Computed values

## Rb2LiOs2O6 (space group R-3)
PBE results
net spin moment: 0.1 μB per atom

## BaEuSi4 (space group Pnma)
PBE+U results
unit cell dimension a: 8.678 Å
b-axis lattice constant: 6.586 Å
c lattice constant: 11.25 Å

## HfCoNi2Si4 (space group Pm), under 20 GPa
PBEsol results
average DOS within approximately ±0.2 eV of the Fermi level: 0.406 states/eV per atom

## Pt3NiSi4 (space group Cmc21), (001)-plane biaxial strain: -3%
SevenNet-0 (machine-learned potential) results
V/N: 14 A^3/atom

## Ag2Na2Cl3Br (space group Pmm2)
PBE results
maximum distance from Na to its first-shell neighbors: 2.991 Å

## Fe2Co2N (space group P4/mmm), (001)-plane biaxial strain: -1.6%
r2SCAN results
average DOS within approximately ±0.2 eV of the Fermi level: 0.777 states/eV per atom
spin polarization near the Fermi level: -71.97 %
maximum atom-resolved spin moment: 2.691 Bohr magnetons

## InGaAs2 (space group P3m1)
r²SCAN+D3(BJ) results
compression modulus: 64 GPa

## SnGeSi2O8 (space group Pmmm), +1.5% shear strain between [100] and [001]
PBE results
average distance from each atom to its closest neighbor: 1.843 Å
smallest first-neighbour distance of silicon: 1.759 Å
maximum distance from Si to its first-shell neighbors: 1.970 Å

## ScGe2SbS5 (space group P3m1)
PBE0 results
calculated energy band gap: 1.7 eV

## CuTiO2 (space group R-3m)
CHGNet 0.3.0 (machine-learned potential) results
compression modulus: 148 GPa

## MnFeNi6 (space group P4/mmm), -0.8% uniaxial strain along [001]
PBE results
average strain perpendicular to the loading direction: 0.292 %

## Sc2TaVO8 (space group I-4), (001)-plane biaxial strain: +1.5%
PBEsol results
strain energy E_s: 5.693 meV per atom
mean biaxial stress (tension positive): 5.599 GPa

## Ti2Mo9Cu (space group C2/m), +3.38% shear strain between [100] and [001]
PBEsol results
calculated energy band gap: 0.0 eV

## HfTiN (space group Cmmm)
PET-OMat-S (machine-learned potential) results
V/N: 14 A^3/atom

## ZrTiO4 (space group P-4m2)
GW (G0W0 from PBE) results
calculated energy band gap: 3.8 eV
experimental value: ZrTiO4 (alloy, Pbcn): band gap 3.65 eV (diffuse reflectance at room temperature)

## BaAg2S2 (space group P-3m1), (10-10)-plane biaxial strain: +1.5%
PBE+D3(BJ) results
calculated energy band gap: 0.8 eV

## Ag2Cd (space group I4/mmm), (001)-plane biaxial strain: -0.75%
vdW-DF-cx results
calculated energy band gap: 0.0 eV

## collapsed tetragonal LaFe2As2 (space group I4/mmm)
MACE-MPA-0 (machine-learned potential) results
C44: 45.40 GPa
Poisson's ratio from the Hill-averaged bulk and shear moduli: 0.342
longitudinal sound velocity v_l (polycrystalline): 4.857 km s⁻¹
aggregate shear-wave velocity V_S: 2.380 km s⁻¹
Debye characteristic temperature from elastic data: 306.8 K

## MnSnSe3 (space group R3)
WC results
net spin moment: 0.7 μB per atom

## fluorite-type PtAl2 (space group Fm-3m)
MACE-MPA-0 (machine-learned potential) results
V/N: 17 A^3/atom
experimental value: volume 17.20 Å³/atom (diffraction)

## BiPTe2 (space group P3m1)
MACE-MPA-0+D3(BJ) (machine-learned potential) results
formation energy per atom: 0.0 eV/atom

## BaAg2O2 (space group I41/amd), (110)-plane biaxial strain: +0.5%
PBEsol results
V/N: 18 A^3/atom

## WS2 (space group P63/mmc), (0001)-plane biaxial strain: -1%
PET-OMat-S+D3(BJ) (machine-learned potential) results
remark: without LO-TO splitting
highest phonon wavenumber at q = 0 (without LO–TO splitting): 442 cm-1
experimental value: unstrained WS2 (P63/mmc): highest zone-centre phonon 438.3 cm⁻¹ (powder, 300 K, infrared reflectance)

## TiO2 (space group P3221)
r2SCAN results
V/N: 20 A^3/atom
experimental value: TiO2 (P42/mnm): volume 10.41 Å³/atom (diffraction)

## Sc2GeSiO7 (space group Cm), +2.4% biaxial strain in the (010) plane
PBE results
harmonic average of the effective mass of holes over crystal directions: 2.419 m₀
strain energy E_s: 9.309 meV per atom
mean biaxial stress (tension positive): 5.209 GPa

## Fe2Co (space group Fmmm), (010)-plane biaxial strain: -1.5%
PET-OMat-S (machine-learned potential) results
V/N: 11 A^3/atom

## CdBeSSe (space group P3m1)
PBEsol results
harmonic average of the effective mass of holes over crystal directions: 0.356 m₀
shear modulus (VRH average): 25.70 GPa
Young's modulus E in the Hill approximation: 67.93 GPa
C11: 85.13 GPa
C12: 43.80 GPa

## HfTi2N3 (space group Immm), uniaxial strain ∥ [100]: +2.4%
PET-OMat-S (machine-learned potential) results
strain energy E_s: 6.409 meV per atom
σ (uniaxial, tension positive): 8.288 GPa

## MnFe7B4 (space group Cmm2), (001)-plane biaxial strain: -1.2%
MACE-MPA-0 (machine-learned potential) results
V/N: 9 A^3/atom

## Ga3AlP4 (space group R3m), at 3 GPa
PBE results
calculated lowest direct bandgap: 1.779 eV

## Fe2TiO5 (space group Cmc21), uniaxial strain ∥ [100]: -1.5%
revPBE results
calculated energy band gap: 0.6 eV
experimental value: Fe2TiO5 (Cmcm): band gap 2.2 eV (n-type)

## SrV4O11 (space group R-3m)
PBE+U results
net spin moment: 0.0 μB per atom